1. Sc6In2N [Fm-3m]: r²SCAN theoretical VBM–CBM gap 0.00 eV
2. B7N5P2 [R3m], +1.5% biaxial strain in the (11-20) plane: r²SCAN cell length c 48.60 Å, volumetric mass density 3.233 g/cm³, mean nearest-neighbor separation 1.622 Å, smallest first-neighbour distance of nitrogen 1.571 Å, maximum distance from N to its first-shell neighbors 1.702 Å, ε<sub>zz</sub> (z normal to the (11-20) plane) -0.538 %
3. orthorhombic Cs<sub>2</sub>AuAs [Cmcm, orthorhombic]: PBEsol lowest zone-center optical phonon frequency (negative if imaginary) 32.86 cm⁻¹
4. trigonal Cd<sub>2</sub>Al<sub>3</sub> [P-3m1, trigonal]: r²SCAN formation enthalpy 0.33 eV per atom
5. URhAl [P-62m]: TM net magnetic moment μ 0.66 Bohr magnetons per atom [expt.: saturation moment per atom 0.35 μB (single crystal, 2 K, SQUID magnetometry)]
6. Sc6GaAl [P-6m2]: PBEsol formation enthalpy -0.31 eV per atom
7. tetragonal ZrNbPt<sub>2</sub>Pd<sub>4</sub> [P4/mmm, tetragonal]: PBEsol cell volume per atom 15.5 A^3/atom
8. monoclinic CoTi<sub>2</sub>Si<sub>2</sub> [C2/m, monoclinic]: PET-OMat-S (machine-learned potential) formation enthalpy -0.77 eV per atom
9. Hf4Pd [I4/mmm]: r²SCAN cell volume per atom 20.5 A^3/atom
10. tetragonal Y<sub>3</sub>Ru<sub>2</sub>Au [P4/mmm, tetragonal]: PBEsol bulk modulus B<sub>0</sub> 113 GPa
11. rhombohedral La<sub>2</sub>AlInO<sub>6</sub> [R-3, rhombohedral]: QSGW onset of the high-absorption region (α ≥ 10/μm) 7.441 eV, reflectance R at λ = 589 nm 10.31 %, optical constant n at 589 nm 1.946, imaginary part of the refractive index at 589 nm 0.000, optical constant n at 193 nm 2.306, imaginary part of the refractive index at 193 nm 0.000
12. cubic Ca<sub>3</sub>ZnO [Pm-3m, cubic]: LDA (remark: without LO-TO splitting) highest phonon wavenumber at q = 0 (without LO–TO splitting) 296 cm⁻¹